With HSE06 hybrid DFT, we obtain for tetragonal CuI$_4$Rb$_5$ (I4/mmm, tetragonal) a calculated least direct gap of 2.41 eV.
Calculations on monoclinic hafnium molybdate (C2/c, monoclinic) with HSE06 hybrid DFT yield a calculated least direct gap of 4.45 eV.
Calculations on monoclinic Bi$_7$NbO$_{21}$Ti$_4$ (C2, monoclinic) with HSE06 hybrid DFT yield a calculated least direct gap of 4.00 eV and a calculated band gap with spin-orbit coupling of 3.39 eV.
With HSE06 hybrid DFT, we obtain for Li2MgHfS4 (C2/m) a calculated least direct gap of 2.36 eV.
With HSE06 hybrid DFT, we obtain for rhombohedral Ga$_2$O$_6$Zn$_3$ (R3m, rhombohedral) a calculated least direct gap of 2.81 eV.
With HSE06 hybrid DFT, we obtain for orthorhombic As$_2$Ba$_2$Zn (Ibam, orthorhombic) a calculated least direct gap of 1.36 eV.
Calculations on tetragonal Bi$_2$ILaO$_4$ (P4/mmm, tetragonal) with HSE06 hybrid DFT yield a calculated least direct gap of 2.54 eV.
With HSE06 hybrid DFT, we obtain for DyVO4 (I41/a) (remark: 4f levels left out) a calculated least direct gap of 4.36 eV and a calculated band gap with spin-orbit coupling of 4.35 eV. Experimentally, DyVO4 (I41/amd) has a band gap of 3.72 eV (powder, diffuse reflectance).
Calculations on monoclinic ordered BeSnAs$_{1.5}$P$_{0.5}$ (C2, monoclinic) with HSE06 hybrid DFT yield a calculated least direct gap of 1.54 eV.
Calculations on cubic ordered Mg$_{0.25}$Zn$_{0.75}$S (P$\bar{4}$3m, cubic) with HSE06 hybrid DFT yield a calculated least direct gap of 3.58 eV. In the lab, Mg0.25Zn0.75S (alloy, P63mc) shows a band gap of 3.95 eV (film, 300 K, optical transmission).
With B3LYP, we obtain for AgCd2AlO4 (Pmn21) a calculated least direct gap of 2.26 eV, a calculated band gap with spin-orbit coupling of 2.04 eV, a density of 5.88 g/cm³ and an energy above competing phases of 20 meV/atom.
With HSE06 hybrid DFT, we obtain for cubic Bi$_{12}$O$_{20}$Ti (I23, cubic) a calculated least direct gap of 3.95 eV.
Calculations on TlScS2 (P63/mmc) with HSE06 hybrid DFT yield a calculated least direct gap of 2.68 eV.
Calculations on rhombohedral scandium sesquitelluride (R$\bar{3}$c, rhombohedral) with HSE06 hybrid DFT yield a calculated least direct gap of 1.16 eV and a calculated band gap with spin-orbit coupling of 0.77 eV.
With HSE06 hybrid DFT, we obtain for KHgI3 (Pna21) a calculated least direct gap of 2.88 eV and a calculated band gap with spin-orbit coupling of 2.60 eV.
With HSE06 hybrid DFT, we obtain for Ga4SnSb2Te (I-42m) a calculated least direct gap of 0.79 eV.